Computed values

| Crystal | Symmetry | System | Functional | Remark | Theoretical Eg [eV] | experimental value |
|---|---|---|---|---|---|---|
| HgCdSTe | R3m, #160 | - | HSE03 | - | 0.00 | - |
| beta-NaFeO2-type MgSiN2 | - | +2% uniaxial strain along [100] | HSE06@PBE | - | 5.23 | unstrained MgSiN2 (Pna21): band gap 5.6 eV (X-ray emission and absorption) |
| ordered Hf0.75Zr0.25O2 | P-4m2, #115 | -1.6% biaxial strain in the (100) plane | mBJ | - | 5.49 | - |
| K3Na2Cl5 | Immm | +1% uniaxial strain along [010], other dimensions held | DFT (PBEsol) | - | 4.94 | - |
| TiWTa2Si4 | Pmm2, #25 | - | optB88-vdW | - | 0.00 | - |
| Re3C | Cmcm | at 6 GPa | DFT (PBEsol) | - | 0.00 | - |
| WSeTe | P-6m2, #187 | - | GW (G₀W₀@PBE) | doubtful | 0.93 | - |
| ordered In0.6Ga0.4As | R3m, #160 | +0.8% biaxial strain in the (11-20) plane | TPSS | - | 0.00 | - |
| Al2YLaO6 | Imm2, #44 | - | DFT (PBEsol) | - | 4.11 | - |
| Au2P3 | C2/m | +1.6% uniaxial strain along [010], other dimensions held | DFT (PBEsol) | - | 0.00 | - |
| LiCl | P63mc, #186 | - | r2SCAN meta-GGA | - | 6.77 | LiCl (Fm-3m): band gap 9.4 eV |
| InV2C | P63/mmc, #194 | -1.5% biaxial strain in the (0001) plane | vdW-DF | - | 0.00 | - |
| SnHfSSe3 | - | isolated sheet, -1.5% biaxial strain in its plane | LDA (VWN) | - | 0.00 | - |
| wurtzite GaN | P63mc | - | PBE0@PBE | - | 4.07 | band gap 3.45 eV (298 K, direct) |
| BSb | F-43m | - | GW (G₀W₀@PBE) | - | 1.13 | - |
| SnGeSi2O8 | Pm, #6 | at 2.5 GPa | GW (G₀W₀@PBE) | - | 4.21 | - |
| YF3 | P-3m1, #164 | at 12 GPa | DFT (PBEsol) | doubtful | 7.62 | - |
| Ba2SrTi3O9 | P4mm | - | DFT-LDA | - | 1.79 | - |
| Pb2SO5 | C2/m, #12 | -3% uniaxial strain along [010] | r2SCAN+rVV10 | - | 3.40 | - |
| GeSSe | P3m1, #156 | - | r2SCAN+D3(BJ) | - | 0.36 | - |
| chalcopyrite AlAgS2 | - | - | HSE06@PBE | - | 3.04 | band gap 3.13 eV (single crystal, room-temperature gap) |
| KSrTiBiO6 | F-43m | on the lattice of KSrZrBiO6 | DFT (PBEsol) | - | 0.00 | - |
| AlScO3 | R32, #155 | - | revPBE | - | 4.56 | - |
| Zr5HfN6 | P2/m, #10 | +2.4% biaxial strain in the (001) plane | DFT (PBE) | - | 0.00 | - |